Benchmark for EuTiO3 (Pm-3m)

Electronic dielectric constant. Calculations give 7.49 with HSEsol and 7.18 with HSE06+D3. Measurements give 5.88 (perovskite, ceramic, 300 K, infrared reflectivity above phonon frequencies).

C12. Calculations give 111 GPa with DFT (r2SCAN), 114 GPa with hybrid DFT (HSE06), 107 GPa with DFT (PBEsol), 115 GPa with PBE0, 112 GPa with r²SCAN+D3, 102 GPa with DFT (PBE), 115 GPa with DFT (LDA), 104 GPa with vdW-DF-cx, 115 GPa with r²SCANh, 116 GPa with HSE06+D3, 106 GPa with AM05, 113 GPa with r²SCAN+rVV10, 101 GPa with BEEF-vdW and 98.9 GPa with revPBE+D3. In the lab it is 107.1 GPa (at 288 K, by resonant ultrasound spectroscopy, on a single crystal).

Young's modulus. Calculations give 238 GPa with BLYP, 265 GPa with optB88-vdW, 301 GPa with hybrid DFT (HSE06), 252 GPa with DFT (PBE), 303 GPa with PBE0, 290 GPa with DFT (LDA), 265 GPa with revPBE+D3, 303 GPa with r²SCANh, 287 GPa with DFT (r2SCAN), 272 GPa with DFT (PBEsol), 281 GPa with LAK, 294 GPa with r²SCAN+D3, 254 GPa with rVV10 and 273 GPa with vdW-DF-cx. Measurements give 280 GPa (from the resonant ultrasound elastic moduli of Li et al.).

C44. Calculations give 108 GPa with r²SCAN+rVV10, 130 GPa with r²SCAN0, 107 GPa with DFT (r2SCAN), 96 GPa with vdW-DF3-opt2, 94.5 GPa with DFT (PBEsol), 114 GPa with B3LYP, 92.5 GPa with DFT (PBE), 121 GPa with PBE0, 97.4 GPa with DFT (LDA), 120 GPa with hybrid DFT (HSE06), 125 GPa with HSE06+D3, 96.1 GPa with optB88-vdW, 117 GPa with r²SCANh and 108 GPa with LAK. Measurements give 116.3 GPa (cubic perovskite, single crystal, 288 K, resonant ultrasound spectroscopy).

Density. Calculations give 7.052 g/cm³ with DFT (PBEsol), 6.792 g/cm³ with DFT (PBE), 7 g/cm³ with r²SCAN+rVV10 and 6.94 g/cm³ with DFT (r2SCAN). Measurements give 6.952 g/cm³ (perovskite type, X-ray cell volume).

C11. Calculations give 361 GPa with PBE0, 371 GPa with r²SCAN+D4, 385 GPa with r²SCAN0, 295 GPa with RPBE, 344 GPa with revPBE+D3, 365 GPa with DFT (r2SCAN), 349 GPa with PBE+D3, 361 GPa with vdW-DF-cx, 326 GPa with DFT (PBE), 359 GPa with hybrid DFT (HSE06), 367 GPa with DFT (PBEsol), 393 GPa with HSE06+D3, 373 GPa with r²SCANh and 403 GPa with DFT (LDA). In the lab it is 307.2 GPa (cubic perovskite, single crystal, 288 K, resonant ultrasound spectroscopy).